First-principles data

## ZnCs₃Br₅ [I4/mcm]
r²SCAN results
volume per atom: 39.7 Å3/atom

## SnGe₃Si₂N₈ [Pm], +1.5% shear strain between [010] and [001]
GGA-PBE results
electron band mass: 0.29 m_0

## In2AlN3 [Imm2]
GGA-PBE results
remark: without LO-TO splitting
highest optical phonon frequency at Γ: 658 cm⁻¹

## NbTaC₂ [P4/mmm]
r²SCAN results
DOS within ~0.2 eV of E_F: 0.321 states/eV per atom
average Fermi velocity: 8.945 10⁵ m/s

## Ru₂TaTi [P4/mmm], +0.5% biaxial strain in the (001) plane
r²SCAN results
remark: doubtful: the average over energy may be far from the value at the Fermi level itself, and can even change the other way
DOS within ~0.2 eV of E_F: 0.742 states/eV per atom

## ScNiBi [F-43m], on the lattice of ScNiSb
GGA-PBE results
net magnetization: 0.00 μ_B/atom

## ZrWS₄ [P6̄m2]
GFN1-xTB (tight binding) results
remark: doubtful: it relaxed to a cell whose proportions differ from the given one's by over 8%
volume per atom: 19.0 Å3/atom

## MoSSe [P-3m1]
GFN1-xTB (tight binding) results
remark: doubtful: it relaxed to a cell whose proportions differ from the given one's by over 8%
lowest zone-center optical phonon frequency (negative if imaginary): 18.67 cm⁻¹

## MnLi [Pm-3m]
PW91 results
remark: doubtful: it includes the strain energy of another functional's geometry
ΔH_f: 0.39 eV/atom

## NbFeS₄ [P6̄m2]
PET-OMat-S (machine-learned potential) results
remark: doubtful: it includes the strain energy of another functional's geometry
ΔH_f: -0.61 eV/atom

## SiSn [P3m1]
r²SCAN results
bulk modulus: 63 GPa

## BiInLi₂ [Fm3̄m], at 2 GPa
LDA results
calculated band gap: 0.00 eV

## RbCsBr₂ [P3̄m1]
GGA-PBE results
lowest zone-center optical phonon frequency (negative if imaginary): 40.31 cm⁻¹
direction-averaged optical dielectric constant: 2.499

## rock-salt magnesium selenide
GGA-PBE results
volume per atom: 20.9 Å3/atom

## PbMgGe₂N₄ [Cm]
LDA results
harmonic average of the effective mass of holes over crystal directions: 0.997 m_0

## NaLiTaNbO6 [R3]
HSE06@PBE results
calculated band gap: 5.19 eV

## orthorhombic barium titanate
r²SCAN results
calculated band gap: 2.72 eV
experimental value: BaTiO3 (P4mm): band gap 3.1 eV (bulk)

## platinum (Pt) [Im3̄m]
MEAM (force field) results
energy relative to fcc: 275.8 meV/atom

## W₄S₅Se₃ [Pm], +2% biaxial strain in the (001) plane
r2SCAN+D3(BJ) results
longest Se–neighbour distance in the first coordination sphere: 2.545 Å
out-of-plane strain normal to (001): -0.775 %

## NaCl-type sodium iodide
PBE+D3(BJ) results
calculated minimum vertical band gap: 3.780 eV
experimental value: optical gap 5.6 eV (lowest absorption peak)

## Pd2LiAg3H4 [Amm2]
GGA-PBE results
volume per atom: 11.4 Å3/atom

## MoW₃S₈ [Imm2], +0.75% biaxial strain in the (010) plane
GFN1-xTB (tight binding) results
harmonic average of the effective mass of holes over crystal directions: 0.738 m_0
total energy per atom referenced to zero strain: 1.343 meV/atom
average in-plane stress (tensile positive): 1.650 GPa

## SnZnLa [Ima2], +0.8% uniaxial strain along [010]
GGA-PBEsol results
longest Zn–neighbour distance in the first coordination sphere: 2.709 Å

## B20 osmium monosilicide, +2% biaxial strain in the (111) plane, other dimensions held
GGA-PBEsol results
average nearest-neighbor distance ⟨d_NN⟩: 2.391 Å
shortest bond length from Os to its first coordination sphere: 2.372 Å
longest Os–neighbour distance in the first coordination sphere: 2.444 Å